{"compound": "ilmenite nickel titanate", "space_group": "R-3", "system": "-2% uniaxial strain along [0001]", "method": "PBEsol", "magnetic moment [Bohr magnetons per atom]": 0.40, "measured": "unstrained NiTiO3 (R-3): saturation moment per atom = 0.446 μB (in a saturating field, 1.5 K, pulsed-field magnetisation)"}
{"compound": "ReCl6 (rhenium hexachloride)", "space_group": "P-31m", "system": "-2% biaxial strain in the (0001) plane", "method": "TASK", "magnetic moment [Bohr magnetons per atom]": 0.14}
{"compound": "Mo2NbVSe8", "space_group": "Pmm2", "method": "LDA", "magnetic moment [Bohr magnetons per atom]": 0.00}
{"compound": "Pb2CoTeO6", "space_group": "R-3", "system": "+1.2% uniaxial strain along [0001]", "method": "PBEsol", "magnetic moment [Bohr magnetons per atom]": 0.30}
{"compound": "TiCoPtZn", "space_group": "I-4m2", "method": "r2SCAN", "magnetic moment [Bohr magnetons per atom]": 0.00}
{"compound": "MnFe2PtNi2", "space_group": "P2/m", "method": "r2SCAN", "magnetic moment [Bohr magnetons per atom]": 1.83}
{"compound": "MnAl2TiO6", "space_group": "R3", "system": "+0.5% biaxial strain in the (0001) plane", "method": "r2SCAN", "remark": "not the ground state", "magnetic moment [Bohr magnetons per atom]": 0.50}
{"compound": "Hf2FeN", "space_group": "P63/mmc", "system": "on the lattice of Hf2GaN", "method": "LDA (VWN)", "magnetic moment [Bohr magnetons per atom]": 0.26}
{"compound": "Pu2Rh2In", "space_group": "P4/mbm", "system": "+2.4% uniaxial strain along [100]", "method": "HSE06", "magnetic moment [Bohr magnetons per atom]": 2.03}
{"compound": "NbMn2Fe", "space_group": "P4/mmm", "method": "WC", "magnetic moment [Bohr magnetons per atom]": 0.95}
{"compound": "FeCo4Sn5", "space_group": "P4/mmm", "method": "PBEsol", "magnetic moment [Bohr magnetons per atom]": 0.37}
{"compound": "CrTe2 (chromium ditelluride)", "space_group": "Pnnm", "system": "+0.5% biaxial strain in the (001) plane", "method": "PBEsol", "remark": "not the ground state", "magnetic moment [Bohr magnetons per atom]": 0.00, "measured": "unstrained CrTe2 (P-3m1): saturation moment per atom = 0.5667 μB"}
{"compound": "Ca2NiN2", "space_group": "I4/mmm", "method": "LDA+U", "magnetic moment [Bohr magnetons per atom]": 0.00}
{"compound": "Ni2FeCo", "space_group": "I-4m2", "method": "SOGGA", "magnetic moment [Bohr magnetons per atom]": 1.36}
{"compound": "CoNi", "space_group": "Pm-3m", "method": "SCAN", "magnetic moment [Bohr magnetons per atom]": 1.30, "measured": "CoNi (Fm-3m): saturation moment per atom = 1.2 μB (extrapolated to 0 K and infinite field, magnetic induction)"}
{"compound": "alpha′-CoFe", "method": "r2SCAN", "magnetic moment [Bohr magnetons per atom]": 2.42, "measured": "saturation moment per atom = 2.35 μB (CsCl type (B2), atomically ordered)"}
{"compound": "UPd2Ge2", "space_group": "I4/mmm", "method": "LDA (VWN)", "remark": "not the ground state", "magnetic moment [Bohr magnetons per atom]": 0.42}
{"compound": "C8H32B6CrO2", "space_group": "P21/c", "method": "DD-PBE0", "remark": "not the ground state; doubtful: the run may have ended in a false, metastable or unconverged electronic or spin state", "magnetic moment [Bohr magnetons per atom]": 0.04}
{"compound": "FeNi4Ga3", "space_group": "P4/mmm", "method": "PBEsol", "magnetic moment [Bohr magnetons per atom]": 0.41}
{"compound": "D019 Fe3Ga", "system": "-1% uniaxial strain along [0001]", "method": "r2SCAN", "magnetic moment [Bohr magnetons per atom]": 1.78}
{"compound": "MgIr2CoC", "space_group": "P4/mmm", "method": "LDA", "magnetic moment [Bohr magnetons per atom]": 0.00}
{"compound": "Ru2Ir9Co", "space_group": "P4/mmm", "system": "-0.5% biaxial strain in the (100) plane", "method": "optPBE-vdW", "remark": "doubtful", "magnetic moment [Bohr magnetons per atom]": 0.04}
{"compound": "Ti5VAlC3", "space_group": "R3m", "system": "-1% uniaxial strain along [0001]", "method": "PBEsol", "magnetic moment [Bohr magnetons per atom]": 0.00}
{"compound": "Nb8CuNi3Ag12", "space_group": "R-3m", "method": "r2SCAN", "magnetic moment [Bohr magnetons per atom]": 0.61}